Calculated properties

Ag3Sn2Si3P6 (space group I-43m), (110) surface
functional: r²SCAN+rVV10
IP: 5.2 eV

ZrTaN3 (space group Cmcm), (011) surface
functional: PBEsol
IP: 5.8 eV

tetragonal lanthanum gold oxide (La$_{15}$AuO$_{24}$) (space group I4/m), (111)-oriented surface
functional: r²SCAN
IP: 5.0 eV

monoclinic BiAsO$_3$(110) (space group P2$_1$/c)
functional: r²SCAN
IP: 5.3 eV

inverse spinel MgAl$_2$O$_4$(110) (space group P4$_1$22)
functional: r²SCAN
IP: 6.4 eV

orthorhombic calcium aluminum arsenide (Ca$_3$AlAs$_3$) (space group Pnma), (100)-oriented surface
functional: r²SCAN
IP: 3.5 eV

Ga3AlN4 (space group Cmc21), (010) surface
functional: r²SCAN+rVV10
IP: 5.9 eV

(010) Al$_{2}$Zn$_{4}$AgLiO$_{8}$ surface (space group Pc)
functional: r²SCAN
IP: 5.8 eV

rhombohedral CsBO$_2$(01-12) (space group R-3c)
functional: r²SCAN
IP: 4.0 eV

cubic cerium actinium oxide (Ce$_2$Ac$_2$O$_7$) (space group Fd-3m), (110)-oriented surface
functional: r²SCAN+rVV10
IP: 4.9 eV

trippkeite (CuAs$_2$O$_4$), (110)-oriented surface
functional: r²SCAN+U+rVV10
IP: 6.4 eV

monoclinic Nb$_3$Te$_2$I$_4$(100) (space group C2/m)
functional: r²SCAN+D4
IP: 4.7 eV

rhombohedral AlGeSe(0001) (space group R-3m)
functional: r²SCAN+rVV10
IP: 4.5 eV

orthorhombic dysprosium oxide (Dy$_2$O$_3$) (space group Pnma), (100)-oriented surface
functional: r²SCAN
remark: 4f levels left out
IP: 6.3 eV

KBaPdTaO6 (space group R3m), (11-20) surface
functional: r²SCAN+rVV10
IP: 6.0 eV

zinc-blende MnTe(110)
functional: r²SCAN+rVV10
IP: 5.8 eV
experimental value: MnTe (P63mc): ionisation energy = 5 eV (film, UPS work function plus XPS valence-band maximum)

orthorhombic Os$_2$GeSi$_2$(021) (space group Pbcn)
functional: r²SCAN
IP: 4.7 eV

Mg3BiN (space group Pm-3m), (100) surface
functional: r²SCAN
IP: 4.7 eV

WO(P2O7) (space group C2/m), (100) surface
functional: r²SCAN+rVV10
IP: 8.5 eV

orthorhombic Au$_2$SiS$_3$(021) (space group Cmce)
functional: r²SCAN+rVV10
IP: 6.0 eV

orthorhombic calcium zinc sulfide (CaZnS$_2$) (space group Pna2$_1$), (100)-oriented surface
functional: r²SCAN
IP: 5.6 eV

tetragonal LiBaTeF(102) (space group P4/nmm)
functional: r²SCAN
IP: 4.2 eV

cubic samarium nitride (SmN) (space group Fm-3m), (100)-oriented surface
functional: r²SCAN
remark: 4f levels left out
IP: 3.2 eV

HgZn2O3 (space group Fdd2), (010) surface
functional: r²SCAN
IP: 5.7 eV

orthorhombic magnesium cadmium vanadium fluoride (Mg$_3$CdV$_4$F$_{16}$) (space group Cmm2), (100)-oriented surface
functional: r²SCAN+U
IP: 4.4 eV

trigonal BaSi$_2$O$_5$(10-10) (space group P3$_1$21)
functional: r²SCAN
IP: 6.0 eV

monoclinic mercury gallium fluoride (HgGaF$_5$) (space group C2/c), (110)-oriented surface
functional: r²SCAN+rVV10
IP: 8.8 eV

orthorhombic Fr$_3$WAsSe$_3$(010) (space group Pnma)
functional: r²SCAN
IP: 3.4 eV

monoclinic LiAgVO$_3$(OH) (space group P2$_1$), (001)-oriented surface
functional: r²SCAN+rVV10
IP: 5.8 eV

rhombohedral cadmium indium selenide (CdIn$_2$Se$_4$) (space group R-3m), (0001)-oriented surface
functional: r²SCAN+rVV10
IP: 5.3 eV

monoclinic lithium lead chloride (Li$_2$Pb$_3$Cl$_8$) (space group C2/m), (100)-oriented surface
functional: r²SCAN
IP: 7.4 eV

Sr11P6O2 (space group C2), (001) surface
functional: r²SCAN
IP: 3.0 eV